Calculated properties

PET-MAD-S 1.6 (machine-learned potential) predicts that layered perovskite Rb$_{2}$MgF$_{4}$ has a polycrystalline shear modulus in the Voigt-Reuss-Hill approximation of 25.01 GPa, an aggregate Young's modulus Y (VRH) of 63.54 GPa, a C$_{11}$ of 89.16 GPa, a C$_{12}$ of 29.41 GPa, a C$_{13}$ of 24.28 GPa and a C$_{33}$ of 81.22 GPa.
PBEsol gives ScIn3Al2N6 (space group Cm) an average electron effective mass of 0.18 mₑ.
HSE06+D3(BJ) gives a sheet of ScAsSe2Te a calculated minimum direct energy gap of 0.615 eV.
r2SCAN+rVV10 gives MnFeTe$_{2}$ (space group P$\bar{3}$m1) (-1% equibiaxial strain in (0001)) a calculated band gap E$_{g}$ of 0.0 eV.
PBE predicts that ordered Ge$_{0.5}$Sn$_{0.5}$S (space group P4mm) (under an applied pressure of 8 GPa) has a calculated band gap E$_{g}$ of 0.0 eV.
PBEsol gives Ta2VN3 (space group P-6) (-1.5% biaxial strain in the (0001) plane) a V/N of 10 Å³/atom.
SevenNet-0 (machine-learned potential) gives ordered In$_{0.5}$Ga$_{2.5}$P$_{2}$ (space group R3m) a V/N of 22 Å³/atom.
PBE predicts that Cu$_{2}$NiAg (space group F$\bar{4}$3m) (remark: doubtful: the cell is unstable against strain in DFT) has a C$_{11}$ of 123.8 GPa, a C$_{12}$ of 141.1 GPa and a C$_{44}$ of 75.03 GPa.
r²SCAN predicts that HfFePdSi$_{2}$ (space group I$\bar{4}$m2) (remark: doubtful: it includes the strain energy of another functional's geometry) has a ΔH$_{f}$ of -0.5 eV atom⁻¹.
RPBE predicts that a nanosheet of ScSbSe$_{2}$Te (under an in-plane biaxial strain of +1%) (remark: doubtful) has an E$_{vac}$ − E$_{VBM}$ of 6.0 eV.
PET-OMat-S (machine-learned potential) gives TiMoN2 (space group P-6m2) (+2.4% uniaxial strain along [1-100], other dimensions held) an E$_{strained}$ − E$_{unstrained}$ of 8.324 meV atom⁻¹ and a uniaxial stress (tension positive) of 11.06 GPa.
GFN1-xTB (tight binding) predicts that InGa4AlP6 (space group R3) (-2% biaxial strain in the (0001) plane) has an E$_{strained}$ − E$_{unstrained}$ of 9.212 meV atom⁻¹ and a mean biaxial stress (tension positive) of -3.363 GPa.
WC gives TiNbCl$_{6}$ (space group Fm$\bar{3}$m) an average DOS within approximately ±0.2 eV of the Fermi level of 0.605 states/eV per atom.
rev-vdW-DF2 gives GaB$_{3}$N$_{2}$As$_{2}$ (space group Pmm2) a density ρ of 4.180 g cm⁻³, a mean nearest-neighbour (NN) spacing of 1.638 Å, a lattice parameter along the a axis of 3.168 Å, a b-axis length of 6.368 Å, a unit-cell parameter c of 5.514 Å and an average Ga-site bond length (2 nearest neighbors) of 1.809 Å.
PBE predicts that cubic SrSnO3 (space group Pm-3m) has a V/N of 14 Å³/atom. Experimentally, SrSnO3 (Pnma) has a volume of 13.13 Å³/atom (diffraction).
LDA predicts that MnBi$_{2}$Te$_{4}$ (space group R$\bar{3}$m) (-1.5% uniaxial deformation along [11$\bar{2}$0]) has a V/N of 30 Å³/atom. Experimentally, unstrained MnBi2Te4 (R-3m) has a volume of 31.69 Å³/atom (diffraction).
r²SCAN predicts that Ga$_{4}$Al$_{2}$N$_{3}$As$_{3}$ (space group P3m1) (-2% equibiaxial strain in (0001)) has a lattice parameter along the a axis of 3.527 Å, a unit-cell parameter c of 17.74 Å, a density ρ of 5.212 g cm⁻³, a mean nearest-neighbour (NN) spacing of 2.090 Å, a shortest Ga–X distance (X in the first shell) of 1.947 Å and a distance from gallium to the furthest atom in its first coordination sphere of 2.404 Å.
r²SCAN gives Mg4ZnO5 (space group R-3m) an average electron effective mass of 0.39 mₑ.
GLLB-SC gives MgCd$_{4}$ZnTe$_{6}$ (space group Cm) (+1% equibiaxial strain in (001)) an average electron effective mass of 0.11 mₑ.
PBEsol gives SnGe$_{3}$Si$_{2}$N$_{8}$ (space group Pm) (uniaxially strained by -1.5% along [100], zero transverse strain) an E$_{strained}$ − E$_{unstrained}$ of 2.092 meV atom⁻¹ and a uniaxial stress (tension positive) of -3.381 GPa.
PBE gives a nanosheet of Hf$_{3}$Se$_{5}$Te (under an in-plane biaxial strain of +2.4%) a mean nearest-neighbour (NN) spacing of 2.715 Å, a z$_{max}$ − z$_{min}$ of the atomic positions of 3.375 Å, a shortest Hf–X distance (X in the first shell) of 2.682 Å and a distance from hafnium to the furthest atom in its first coordination sphere of 2.932 Å.
PET-MAD-S 1.6 (machine-learned potential) predicts that SrPbO$_{2}$ (space group R$\bar{3}$m) (under an applied pressure of 4 GPa) has a V/N of 17 Å³/atom.
r²SCAN gives Sc$_{2}$AlInN$_{4}$ (space group Imma) a calculated minimum direct energy gap of 1.378 eV.
PBEsol gives Sr$_{2}$ZrHfO$_{6}$ (space group P4/mcc) a density ρ of 6.609 g cm⁻³, a mean nearest-neighbour (NN) spacing of 2.174 Å, a lattice parameter along the a axis of 5.726 Å and a unit-cell parameter c of 8.290 Å.
PBE gives HfReS2Se2 (space group P-6m2) an average DOS within approximately ±0.2 eV of the Fermi level of 0.425 states/eV per atom.
SevenNet-l3i5 (machine-learned potential) predicts that MgCd$_{2}$ZnTe$_{4}$ (space group P3m1) has a polycrystalline shear modulus in the Voigt-Reuss-Hill approximation of 12.50 GPa, an aggregate Young's modulus Y (VRH) of 33.57 GPa, a C$_{11}$ of 51.95 GPa, a C$_{12}$ of 29.19 GPa, a C$_{13}$ of 23.62 GPa and a C$_{33}$ of 62.85 GPa.
PBEsol gives SrHgBr$_{3}$ (space group R3c) a V/N of 34 Å³/atom.
LDA gives K2SnCl6 (space group Fm-3m) (+2.4% uniaxial strain along [110]) (remark: doubtful) a hole effective mass (harmonic mean over directions) of 1.116 mₑ.
PBE+U predicts that Ba$_{2}$Sc$_{2}$CoO$_{6}$ (space group Fmmm) has a ΔH$_{f}$ of -3.1 eV atom⁻¹.
PBE predicts that Er$_{2}$La$_{3}$Mn$_{2}$ (space group C2/c) has a lattice parameter along the a axis of 16.53 Å, a b-axis length of 6.658 Å, a unit-cell parameter c of 7.180 Å and a ∠(a, c) of the conventional cell of 97.10 °.
PBE gives CsDyMnSe3 (space group Cmcm) a lattice parameter along the a axis of 4.214 Å, a b-axis length of 16.25 Å and a unit-cell parameter c of 11.08 Å.
PET-MAD-S 1.6 (machine-learned potential) gives Na$_{2}$Br$_{3}$ (space group R$\bar{3}$c) a V/N of 28 Å³/atom.